Simulation summary

8H-SiC, input structure: variant 1 in space group P63mc; PBEsol; lattice parameter a 3.085 angstrom; c 20.17 angstrom; theoretical density 3.204 g/cm3; average distance from each atom to its closest neighbor 1.889 angstrom; smallest separation between any silicon atom and another atom 1.888 angstrom; vs observed: a = 3.079, c = 20.147 Å (8H1 (ccch stacking)); SiC (hexagonal, P63mc): density = 3.2 g/cm³ (300 K)
ordered In0.5Al0.5Sb in R3m, #160, external pressure of 8 GPa; PBEsol; lattice parameter a 4.295 angstrom; c 21.07 angstrom; theoretical density 5.704 g/cm3; average distance from each atom to its closest neighbor 2.595 angstrom; average Sb-site bond length (4 nearest neighbors) 2.633 angstrom
Al5V2Ge5 in Cmcm, #63; PBE; magnetic moment per atom 0.00 μB/atom
CuO in P4_2/mmc, #131, +1.5% uniaxial deformation along [001], cell otherwise fixed; PBE; average distance from each atom to its closest neighbor 1.973 angstrom; shortest Cu–neighbor distance in the first coordination shell 1.973 angstrom; maximum distance from Cu to its first-shell neighbors 1.973 angstrom
SnPbSr2O6 in Fm-3m, #225; r²SCAN; volume per atom 14.3 Å3/atom
SnBaN2C2S2Cl2 in Pm, #6, biaxially strained by +1.6% in the (001) plane, cell otherwise fixed; PBEsol; E_strain 1.967 meV atom⁻¹; mean in-plane stress σ∥ (positive = tensile) 1.025 GPa
ordered Ga1.5Al0.5NAs in Cm, #8; PBEsol; density of states N(E) averaged over approximately EF ± 0.2 eV 0.142 states/eV per atom
AuBr, nanosheet; LDA; calculated electronic band gap 1.76 eV
Mn3Co3Fe2 in R-3m, #166; SevenNet-0 (machine-learned potential); volume per atom 11.1 Å3/atom
MoSSe in P-3m1; PBE0@PBE; calculated electronic band gap 1.68 eV; vs observed: MoSSe (P3m1): optical gap = 1.78 eV (film, 1 layer, 0 K, photoluminescence of the neutral exciton)
Al8Co4Zr in I4/mmm, #139; PW91; volume per atom 13.9 Å3/atom
ordered Sn0.5Ge0.5 in F-43m, #216; r2SCAN+rVV10; formation energy 0.03 eV atom⁻¹
NbTiC2 in P4/mmm, #123; LDA; density of states N(E) averaged over approximately EF ± 0.2 eV 0.313 states/eV per atom; mean magnitude of the group velocity on the Fermi surface 6.297 10⁵ m/s
PdRhFe2 in P4/mmm, #123; PBE (remark: not the ground state); theoretical density 9.798 g/cm3; average distance from each atom to its closest neighbor 2.643 angstrom; lattice parameter a 2.724 angstrom; c 7.332 angstrom; average Rh-site bond length (12 nearest neighbors) 2.659 angstrom
ordered Cs0.5K0.5Cl in R-3m, #166, (0001) biaxial strain, ε = +0.5%; PBEsol; static relative permittivity 5.8
Si2N2O in Cmc21, -3% biaxial strain in the (001) plane; HSE06@PBE; calculated minimum vertical band gap 7.020 eV
CuF2 in Pbca, #61; HSEsol; calculated minimum vertical band gap 4.822 eV; maximum local spin moment 0.806 Bohr magnetons; vs observed: CuF2 (monoclinic distorted rutile, P21/c): ordered moment = 0.75 μB (for Cu, neutron powder diffraction)
ordered Ge0.7Si0.3 in R3m, #160, external pressure of 0.5 GPa; PBE; lattice parameter a 3.994 angstrom; c 48.87 angstrom; theoretical density 4.373 g/cm3; average distance from each atom to its closest neighbor 2.426 angstrom; shortest Ge–neighbor distance in the first coordination shell 2.422 angstrom; maximum distance from Ge to its first-shell neighbors 2.486 angstrom
GaAlAs2 in P3m1; HSE06@PBE; calculated electronic band gap 1.45 eV
Pb3CGe2 in I-4m2, #119; PET-OMat-S (machine-learned potential); volume per atom 28.3 Å3/atom
AlScGa4N6 in Cm, #8, -3.6% uniaxial deformation along [001], cell otherwise fixed; PBE; me* 0.23 m0
Ge2SbPO in Cm, #8, biaxially strained by -2.25% in the (100) plane, cell otherwise fixed; PBEsol; E_strain 9.289 meV atom⁻¹; mean in-plane stress σ∥ (positive = tensile) -3.133 GPa
GaCd2CuS4 in I-42m, #121, (100) biaxial strain, ε = -2.4%; PET-MAD-S 1.6 (machine-learned potential); volume per atom 21.5 Å3/atom
ordered NiGe0.5Si0.5 in Pmn2_1, #31, (001) biaxial strain, ε = +2%; PBEsol; density of states N(E) averaged over approximately EF ± 0.2 eV 0.266 states/eV per atom; mean in-plane stress σ∥ (positive = tensile) 4.636 GPa
AlTi6SiC4 in P-6m2, #187, (0001) biaxial strain, ε = +1%; PBE; lattice parameter a 3.108 angstrom; c 18.08 angstrom; theoretical density 4.284 g/cm3; average distance from each atom to its closest neighbor 2.230 angstrom; shortest Al–neighbor distance in the first coordination shell 2.901 angstrom; maximum distance from Al to its first-shell neighbors 3.108 angstrom; vs observed: unstrained Ti3Si0.5Al0.5C2 (alloy, P63/mmc): density = 4.35 g/cm³ (polycrystal, 298 K)
ordered Hf0.5Zr0.5O2 in P4/mmm, #123; GW (G0W0 from PBE); calculated electronic band gap 4.79 eV
Y4O4SeTe in C2/m, #12, lattice fixed to that of Sb4O4SeTe; PBE+D3(BJ); average distance from each atom to its closest neighbor 2.409 angstrom; average distance from the Y site to its first coordination shell 2.206 angstrom
AgMg14Sb in P-6m2, #187; PBEsol; formation energy -0.05 eV atom⁻¹
CdHgSnSe4 in I-4; PBEsol; theoretical density 6.448 g/cm3; average distance from each atom to its closest neighbor 2.589 angstrom; lattice parameter a 5.791 angstrom; c 11.48 angstrom; average Se-site bond length (3 nearest neighbors) 2.627 angstrom
VMgPCl in P4/mmm, #123, biaxially strained by -2.25% in the (001) plane, cell otherwise fixed; PBE (remark: doubtful); density of states N(E) averaged over approximately EF ± 0.4 eV 0.618 states/eV per atom
ordered Na0.5Li0.5NbO3 in R3, #146, -2.4% [0001] uniaxial strain; HSE06@PBE; calculated minimum vertical band gap 5.229 eV
NbFeBa2O6 in P4/mmm, #123, (110) biaxial strain, ε = -1%; PET-OMat-S (machine-learned potential) (remark: not the ground state); E_strain 2.437 meV atom⁻¹; mean in-plane stress σ∥ (positive = tensile) -2.833 GPa